Calculated properties

- Br1 Li2 Lu1 O6 in R-3, No. 148, at 8 gigapascals: DFT-PBEsol cell volume per atom 9.9 A^3/atom
- MgPtSi in F-43m: PET-OMAD-S (machine-learned potential) cell volume per atom 17.3 A^3/atom
- Al1 Au2 Ba1 Ga1 in I-4m2, No. 119: DFT-PBEsol cell volume per atom 22.3 A^3/atom
- V1 W4 Zr1 in F-43m, No. 216: DFT-PBEsol cell volume per atom 17.2 A^3/atom
- Ge1 P1 Te3 in R-3, No. 148, +3% isotropic strain within the (0001) plane: rVV10 cell volume per atom 31.7 A^3/atom
- As1 Rh1 Ti1 in P-62m, No. 189: PET-OMat-S (machine-learned potential) cell volume per atom 15.3 A^3/atom; vs experiment: As1 Rh1 Ti1 (Pnma): volume = 14.88 Å³/atom (diffraction)
- Mo1 O8 Sn1 Y2 in I-4, No. 82: r2SCAN-L cell volume per atom 12.5 A^3/atom
- Al2 As4 Ga3 P1 in R3m, No. 160: DFT-r2SCAN cell volume per atom 22.3 A^3/atom
- Cu2 Hf1 Y1 in P4/mmm, No. 123: DFT-PBEsol cell volume per atom 18.2 A^3/atom
- C4 Hf3 Zr1 in P-6m2, No. 187: TM cell volume per atom 12.4 A^3/atom
- pyrite-type SiO2, at 6 gigapascals: non-SCC DFTB (tight binding) cell volume per atom 6.9 A^3/atom; vs experiment: SiO2 (P3221) at ambient pressure: volume = 12.57 Å³/atom (diffraction)
- Mg3 O4 V1 in Cmmm, No. 65: HISS (remark: not the ground state) cell volume per atom 9.5 A^3/atom
- chalcostibite CuSbS2, [100] axis strained uniaxially by +1.2%: r2SCAN+D3(BJ) cell volume per atom 20.6 A^3/atom; vs experiment: unstrained CuSbS2 (Pnma): volume = 20.69 Å³/atom (diffraction)
- As1 K1 Zn1 in P6_3/mmc, No. 194: DFT-PBEsol cell volume per atom 25.6 A^3/atom; vs experiment: volume = 26.43 Å³/atom (diffraction)
- S2 Tl1 Y1 in R3m, No. 160: DFT (LDA) cell volume per atom 24.4 A^3/atom
- TiAl in Pnma: DFT-PBEsol cell volume per atom 15.8 A^3/atom
- Ge1 Pd1 in P2_13, No. 198, at 15 gigapascals: DFT-PBEsol cell volume per atom 14.1 A^3/atom; vs experiment: Ge1 Pd1 (Pnma) at ambient pressure: volume = 15.75 Å³/atom (diffraction)
- As4 Pd1 Sr3 in Immm, No. 71: DFT-r2SCAN cell volume per atom 27.3 A^3/atom
- In6 N5 P1 in P31m, No. 157: DFT-PBEsol cell volume per atom 16.8 A^3/atom
- wurtzite InAs: DFT-PBEsol cell volume per atom 28.2 A^3/atom; vs experiment: InAs (F-43m): volume = 27.79 Å³/atom (diffraction)
- Mg2 Y1 in Fd-3m, No. 227: DFT-HSE06 cell volume per atom 26.2 A^3/atom; vs experiment: Mg2 Y1 (P63/mmc): volume = 25.65 Å³/atom (diffraction)
- In1 Pd1 Sn1 in Ima2, No. 46: PET-OMat-S (machine-learned potential) cell volume per atom 21.4 A^3/atom
- CdHgZn2S4 in R3m: DFT-PBEsol cell volume per atom 22.0 A^3/atom
- As1 B3 N2 in P3m1, No. 156, at 6 gigapascals: LAK cell volume per atom 8.3 A^3/atom